First-principles data

r2SCAN+D3(BJ) run on tetragonal AgH4MoNSe4 (space group I-4), on the lattice of AgH4MoNS4 finished: minimum optical phonon frequency ω_min at the Γ point (imaginary modes negative) = -187.0 cm^-1
AM05 run on hexagonal Hf4SiC2P (space group P-6m2) finished: formation enthalpy = -1.01 eV atom⁻¹
PET-OMat-S (machine-learned potential) run on hexagonal BaAg5 (space group P6/mmm) finished: formation enthalpy = -0.18 eV atom⁻¹
PBEsol+SOC run on cubic FeOsRhGe (space group F-43m) finished: DOS within ~0.2 eV of EF = 0.846 states/eV per atom, highest spin magnetic moment among all atomic sites = 2.924 Bohr magnetons, max. abs. orbital moment on a single atom = 0.094 Bohr magnetons
HSE06 hybrid DFT run on rhombohedral FrOsF6 (space group R-3) finished: calculated bandgap = 3.73 eV
PET-OMat-S (machine-learned potential) run on rhombohedral Zn2STe (space group R3m), +3.6% shear strain between [0001] and [1-100] (remark: without LO-TO splitting) finished: ω_max(Γ) = 307 cm^-1
B3PW91 run on trigonal MgHg5Se4Te2 (space group P31m) finished: calculated lowest direct band-gap energy E_dir = 0.649 eV
vdW-DF-cx run on orthorhombic BaAuInGa2 (space group Imm2), on the lattice of BaZnInGa2 finished: DOS within ~0.2 eV of EF = 0.392 states/eV per atom
GGA-PBEsol run on β-ZrSi (space group Cmcm) finished: B0 = 152 GPa
PET-OMat-S (machine-learned potential) run on tetragonal TaZr4Zn3 (space group P4/mmm) finished: formation enthalpy = -0.18 eV atom⁻¹
GGA-PBEsol run on rhombohedral NbMoCN (space group R3m) finished: volume = 10.6 A^3/atom
DFT-LDA run on chalcopyrite MgSiP2 (space group I-42d), +3% uniaxial strain along [100], other dimensions held finished: calculated lowest direct band-gap energy E_dir = 1.278 eV; vs observed: unstrained MgSiP2 (I-42d): band gap = 2.2 eV
HISS run on orthorhombic HfMoGe (space group Pnma), +1% uniaxial strain along [010] finished: volume = 16.9 A^3/atom
CAM-B3LYP run on hexagonal NaAlSbH (space group P6_3mc) finished: volume = 22.4 A^3/atom
PET-MAD-S 1.6 (machine-learned potential) run on rhombohedral LaScSe2 (space group R3m) finished: minimum optical phonon frequency ω_min at the Γ point (imaginary modes negative) = 115.8 cm^-1
optPBE-vdW run on hexagonal KLuO2 (space group P6_3/mmc), on the lattice of KYO2 finished: calculated bandgap = 3.42 eV
r2SCAN meta-GGA run on KHgBiF6 (space group P-6) finished: average ε∞ = 3.089, polarization-averaged long-wavelength refractive index = 1.758, optical anisotropy Δn (ne − no) = 0.073
HSE06 hybrid DFT run on chalcopyrite lithium indium telluride, +2.4% biaxial strain in the (110) plane, other dimensions held finished: calculated lowest direct band-gap energy E_dir = 2.132 eV; vs observed: unstrained LiInTe2 (tetragonal, I-42d): band gap = 1.5 eV (direct)
GGA-PBEsol run on LiAlO2 (space group I41/amd) (remark: without LO-TO splitting) finished: ω_max(Γ) = 638 cm^-1
evGW0@r2SCAN run on rhombohedral Li2TlAsI6 (space group R-3), +1% uniaxial strain along [0001] finished: calculated lowest direct band-gap energy E_dir = 3.333 eV
HSE06 hybrid DFT run on orthorhombic ScGa2AlN4 (space group Cmmm) finished: minimum optical phonon frequency ω_min at the Γ point (imaginary modes negative) = 143.7 cm^-1
GGA-PBEsol run on monoclinic CaAgO2 (space group C2/m) finished: formation enthalpy = -1.62 eV atom⁻¹
rSCAN run on L12 PdCu3 (space group Pm-3m) finished: DOS within ~0.2 eV of EF = 0.363 states/eV per atom, Fermi-surface average of vF = 7.308 10⁵ m/s
QSGW run on rhombohedral Cd2YSbO6 (space group R3), on the lattice of Cd2YBiO6 finished: calculated bandgap = 4.19 eV